HfP2S6 [Fdd2, orthorhombic] / r2SCAN+rVV10, harmonic / minimum optical phonon frequency at q = 0 (r2SCAN, imaginary given as negative): 29 1/cm / highest optical phonon frequency at the Gamma point calculated with r2SCAN without LO/TO splitting: 620 1/cm / lowest r2SCAN phonon frequency at zone-boundary points q = G/2 (negative if imaginary): 6 1/cm / r2SCAN imaginary soft-mode frequency (most negative value, 0 if none): 0 1/cm / r²SCAN maximum phonon frequency ω_max: 620 1/cm / average phonon frequency (r2SCAN): 271 1/cm
CaGaP [Pnma] / r2SCAN, harmonic / minimum optical phonon frequency at q = 0 (r2SCAN, imaginary given as negative): -35 1/cm / highest optical phonon frequency at the Gamma point calculated with r2SCAN without LO/TO splitting: 341 1/cm / lowest r2SCAN phonon frequency at zone-boundary points q = G/2 (negative if imaginary): 45 1/cm / r2SCAN imaginary soft-mode frequency (most negative value, 0 if none): -35 1/cm / r²SCAN maximum phonon frequency ω_max: 347 1/cm
Zr2InN MAX phase, element: In / r2SCAN, harmonic / minimum optical phonon frequency at q = 0 (r2SCAN, imaginary given as negative): 66 1/cm / highest optical phonon frequency at the Gamma point calculated with r2SCAN without LO/TO splitting: 507 1/cm / lowest r2SCAN phonon frequency at zone-boundary points q = G/2 (negative if imaginary): 38 1/cm / r2SCAN imaginary soft-mode frequency (most negative value, 0 if none): 0 1/cm / r²SCAN maximum phonon frequency ω_max: 515 1/cm / average phonon frequency (r2SCAN): 237 1/cm
Ba2SnS4 [P21/c, monoclinic] / r2SCAN, harmonic / minimum optical phonon frequency at q = 0 (r2SCAN, imaginary given as negative): 29 1/cm / highest optical phonon frequency at the Gamma point calculated with r2SCAN without LO/TO splitting: 379 1/cm / lowest r2SCAN phonon frequency at zone-boundary points q = G/2 (negative if imaginary): 16 1/cm / r2SCAN imaginary soft-mode frequency (most negative value, 0 if none): 0 1/cm / r²SCAN maximum phonon frequency ω_max: 383 1/cm / average phonon frequency (r2SCAN): 160 1/cm
CaZrV2O8 [I-4m2, tetragonal] / r2SCAN, harmonic / minimum optical phonon frequency at q = 0 (r2SCAN, imaginary given as negative): 88 1/cm / highest optical phonon frequency at the Gamma point calculated with r2SCAN without LO/TO splitting: 921 1/cm / lowest r2SCAN phonon frequency at zone-boundary points q = G/2 (negative if imaginary): 67 1/cm / r2SCAN imaginary soft-mode frequency (most negative value, 0 if none): 0 1/cm / r²SCAN maximum phonon frequency ω_max: 982 1/cm / average phonon frequency (r2SCAN): 398 1/cm
SmCuIn2 [I4/mmm] / r2SCAN, harmonic / minimum optical phonon frequency at q = 0 (r2SCAN, imaginary given as negative): 55 1/cm / highest optical phonon frequency at the Gamma point calculated with r2SCAN without LO/TO splitting: 163 1/cm / lowest r2SCAN phonon frequency at zone-boundary points q = G/2 (negative if imaginary): -8 1/cm / r2SCAN imaginary soft-mode frequency (most negative value, 0 if none): -8 1/cm / r²SCAN maximum phonon frequency ω_max: 165 1/cm
RaAg2GeS4 [I222, orthorhombic], element: Ge / r2SCAN+rVV10, harmonic / minimum optical phonon frequency at q = 0 (r2SCAN, imaginary given as negative): 42 1/cm / highest optical phonon frequency at the Gamma point calculated with r2SCAN without LO/TO splitting: 387 1/cm / lowest r2SCAN phonon frequency at zone-boundary points q = G/2 (negative if imaginary): 31 1/cm / r2SCAN imaginary soft-mode frequency (most negative value, 0 if none): 0 1/cm / r²SCAN maximum phonon frequency ω_max: 406 1/cm / average phonon frequency (r2SCAN): 170 1/cm
alpha-calcium hydride / r2SCAN, harmonic / minimum optical phonon frequency at q = 0 (r2SCAN, imaginary given as negative): 123 1/cm / highest optical phonon frequency at the Gamma point calculated with r2SCAN without LO/TO splitting: 1168 1/cm / lowest r2SCAN phonon frequency at zone-boundary points q = G/2 (negative if imaginary): 86 1/cm / r2SCAN imaginary soft-mode frequency (most negative value, 0 if none): 0 1/cm / r²SCAN maximum phonon frequency ω_max: 1204 1/cm / average phonon frequency (r2SCAN): 647 1/cm
Hf2Pd3Zn [P4mm, tetragonal] / r2SCAN, harmonic / minimum optical phonon frequency at q = 0 (r2SCAN, imaginary given as negative): 75 1/cm / highest optical phonon frequency at the Gamma point calculated with r2SCAN without LO/TO splitting: 196 1/cm / lowest r2SCAN phonon frequency at zone-boundary points q = G/2 (negative if imaginary): 22 1/cm / r2SCAN imaginary soft-mode frequency (most negative value, 0 if none): 0 1/cm / r²SCAN maximum phonon frequency ω_max: 209 1/cm / average phonon frequency (r2SCAN): 125 1/cm
YVO4 [I41/amd], element: O / r2SCAN, harmonic / minimum optical phonon frequency at q = 0 (r2SCAN, imaginary given as negative): 92 1/cm / highest optical phonon frequency at the Gamma point calculated with r2SCAN without LO/TO splitting: 914 1/cm / lowest r2SCAN phonon frequency at zone-boundary points q = G/2 (negative if imaginary): 62 1/cm / r2SCAN imaginary soft-mode frequency (most negative value, 0 if none): 0 1/cm / r²SCAN maximum phonon frequency ω_max: 970 1/cm / average phonon frequency (r2SCAN): 391 1/cm; vs measured: highest zone-centre phonon = 890 cm⁻¹ (spontaneous Raman)
Ti3ZnC2 [P63/mmc], element: Zn, at: M / r2SCAN, harmonic / minimum optical phonon frequency at q = 0 (r2SCAN, imaginary given as negative): 55 1/cm / highest optical phonon frequency at the Gamma point calculated with r2SCAN without LO/TO splitting: 665 1/cm / lowest r2SCAN phonon frequency at zone-boundary points q = G/2 (negative if imaginary): 34 1/cm / r2SCAN imaginary soft-mode frequency (most negative value, 0 if none): 0 1/cm / r²SCAN maximum phonon frequency ω_max: 710 1/cm / average phonon frequency (r2SCAN): 362 1/cm
ScCo2B2 [I4/mmm] / r2SCAN, harmonic / minimum optical phonon frequency at q = 0 (r2SCAN, imaginary given as negative): 229 1/cm / highest optical phonon frequency at the Gamma point calculated with r2SCAN without LO/TO splitting: 595 1/cm / lowest r2SCAN phonon frequency at zone-boundary points q = G/2 (negative if imaginary): 145 1/cm / r2SCAN imaginary soft-mode frequency (most negative value, 0 if none): 0 1/cm / r²SCAN maximum phonon frequency ω_max: 601 1/cm / average phonon frequency (r2SCAN): 356 1/cm